- CrB-type HfAl (space group Cmcm): r2SCAN formation enthalpy -0.46 eV/atom [measured: formation enthalpy = -79.79 kJ/mol, or -0.4135 eV/atom (direct synthesis calorimetry)]
- orthorhombic LaGaO3 (space group Pnma): HSEsol calculated smallest valence-to-conduction band separation at the same k-point 5.75 eV, D_calc 7.42 g cm⁻³, energy relative to competing phases -21 meV per atom [measured: band gap = 4.4 eV, density = 7.208 g/cm³ (perovskite, from unit-cell volume)]
- MnAu4(110) surface (space group I4/m): r2SCAN workfunction 4.88 eV
- CaGe(PO4)2 (space group C2/c): r2SCAN+rVV10 shear modulus μ 65 GPa, elastic modulus 159 GPa
- Rb2SiS3(010) surface (space group C2/m): r2SCAN+rVV10 E_surf 0.26 J m-2
- TiMo2AlC2 (space group P6_3/mmc), neutral point defect V_{C}: r2SCAN change in total supercell magnetisation on introducing a vacancy 0.00 μB
- Hf3Si (space group P4_2/n): r2SCAN degree of elongation of the equilibrium particle shape 1, flatness of the minimum-surface-energy crystal shape 1.01, Wulff area ratio A_{hkl}/A_total for the dominant form 21 %, weighted surface energy of the Wulff shape 2.131 J m-2, energy of formation for a particle 5 nanometres in size -0.228 eV/atom, Wadell sphericity of the Wulff polyhedron 0.97
- Al2S3 (space group R-3m): r2SCAN+rVV10 interlayer sliding barrier 1.53 meV Å⁻²